| Compound | Symmetry | System | observed | Theory | Remark | Result |
|---|---|---|---|---|---|---|
| LiTaOsPb | F-43m | - | - | MS0 | - | volume 16 Å³ per atom |
| hexagonal AgCs₃Te | P6₃/m | - | - | DFT-HSE06 | - | calculated band gap 0.0 eV |
| cubic OsSrRb₂O₆ | Fm3̄m | - | - | DFT-r2SCAN | - | shear modulus (Hill average) 42.53 GPa; Young's modulus (Hill average) 108.5 GPa; elastic constant C11 172.3 GPa; elastic constant C12 34.32 GPa; elastic constant C44 30.44 GPa |
| tetragonal NiPtSi | P4₂/mmc | - | - | r²SCAN+rVV10 | - | resistivity times mean free path, ρλ (along c) 6.671 10⁻¹⁶ Ω m² |
| B1 BeO | - | - | BeO (α, P63mc): density 3.01 g/cm³ | DFT-PBEsol | - | density 3.504 g/cm³; mean distance to the nearest neighbour 1.810 Å; lattice constant a 3.619 Å; mean distance from the Be site to its 6 nearest neighbours 1.810 Å |
| antifluorite K2O | Fm-3m | - | volume 22.22 Å³/atom (diffraction) | DFT-PBEsol | - | volume 21 Å³ per atom |
| NaSnH | Ama2 | - | - | DFT-PBEsol | - | density of states within about 0.2 eV of the Fermi level 0.053 states/eV per atom; shear modulus (Hill average) 10.16 GPa; Young's modulus (Hill average) 26.18 GPa; Poisson's ratio (Hill average) 0.289; longitudinal speed of sound in a polycrystal 3.019 km/s; transverse speed of sound in a polycrystal 1.645 km/s |
| tetragonal ordered Mg₀.₆Zn₀.₄Se | I4̄m2 | - | - | DFT-r2SCAN | - | volume 25 Å³ per atom |
| hexagonal SrO | P6₃/mmc | from an initial WZ structure | SrO (Fm-3m): highest zone-centre phonon 224.2 cm⁻¹ (TO mode) | PET-OMAD-S (machine-learned potential) | without LO-TO splitting | highest zone-center phonon 315 cm⁻¹ |
| orthorhombic TaGaO₄ | Cmmm | uniaxial ε_[100] = +3%, ε⊥ = 0 | - | DFT-r2SCAN | - | calculated smallest direct gap 2.357 eV |
| TaPtGa | P63/mmc | - | - | DFT-PBEsol | - | density of states within about 0.2 eV of the Fermi level 0.632 states/eV per atom |
| In5GaAlAsSb6 | Cm | - | - | DFT-HSE06 | - | calculated band gap 0.4 eV |
| NbIrPb | F-43m | - | - | DFT (LDA) | - | electron effective mass 0.23 electron masses |
| tetragonal In₂AuAg₃Y₆ | I4mm | - | - | SevenNet-0 (machine-learned potential) | - | bulk modulus 65 GPa |
| LaPdTe | P-6m2 | - | - | HSE12 | - | calculated band gap 0.0 eV |
| SrPd2Ge2 | I4/mmm | - | - | PBEsol+DMFT | - | largest lasting moment of a d shell in the paramagnet 0.000 μB; largest instantaneous moment of a d shell 0.708 μB; mass enhancement of the quasiparticles 1.012 |
| cubic IrTiP | F4̄3m | - | - | WC | - | volume 16 Å³ per atom |
| Zr2CrMn2Fe | C2/m | - | - | SOGGA | doubtful | formation energy -0.2 eV per atom |
| hexagonal CdBaOSe | P6₃mc | +1.5% (0001) biaxial strain | - | DFT-r2SCAN | - | volume 26 Å³ per atom |
| rhombohedral ordered Mg₀.₈Zn₀.₂Se | R3̄m | - | - | DFT-r2SCAN | - | volume 20 Å³ per atom |
| Na4Be4AsP3 | Imm2 | - | - | DFT-r2SCAN | - | formation energy -0.6 eV per atom |
| tetragonal TiKF₂Cl₂ | P4/mmm | - | - | DFT-PBEsol | - | density of states within about 0.2 eV of the Fermi level 0.407 states/eV per atom; spin polarisation near the Fermi level 99.89 %; shear modulus (Hill average) 25.16 GPa; Young's modulus (Hill average) 64.81 GPa; elastic constant C11 152.9 GPa; elastic constant C12 15.14 GPa |
| monoclinic Mg₃BeTe₄ | Cm | uniaxial strain ε = -1% along [010] | - | DFT-r2SCAN | without LO-TO splitting | highest zone-center phonon 426 cm⁻¹ |
| monoclinic Ag₄KCsRb₂S₄ | C2/m | +2% (100) biaxial strain | - | DFT-HSE06 | - | calculated smallest direct gap 1.358 eV; energy relative to the unstrained cell 6.598 meV/atom; mean in-plane stress, positive in tension 1.832 GPa |
| Ni2CuZn | C2/m | - | - | LDA (VWN) | - | density of states within about 0.2 eV of the Fermi level 0.721 states/eV per atom; mean Fermi velocity 4.011 10⁵ m/s; largest spin moment on one atom 0.000 μB |
| SrGa2B2N | I4/mmm | at 5 GPa | - | rev-vdW-DF2 | - | density of states within about 0.2 eV of the Fermi level 0.201 states/eV per atom |
| orthorhombic GaO | Imm2 | uniaxial strain ε = -1% along [010] | - | DFT-HSE06 | - | calculated smallest direct gap 2.851 eV |
| hexagonal Sn₂Se | P6₃/mmc | - | - | optB88-vdW | doubtful | density of states within about 0.2 eV of the Fermi level 0.468 states/eV per atom |
| 3R-NbSe2 | R3m | - | - | r²SCAN+D3(BJ) | - | lowest optical phonon at the zone centre (negative if imaginary) 134.4 cm⁻¹ |
| tetragonal SnAlAuS₄ | I4̄ | - | - | DFT-HSE06 | - | calculated smallest direct gap 2.182 eV |
| cubic RuVAs | F4̄3m | - | - | r²SCAN+SOC | - | volume 16 Å³ per atom |
| trigonal MoHfSi₂C₄ | P3m1 | -1% (0001) biaxial strain | - | DFT-HSE06 | doubtful: the average over energy may be far from the value at the Fermi level itself, and can even change the other way | density of states within about 0.2 eV of the Fermi level 0.295 states/eV per atom |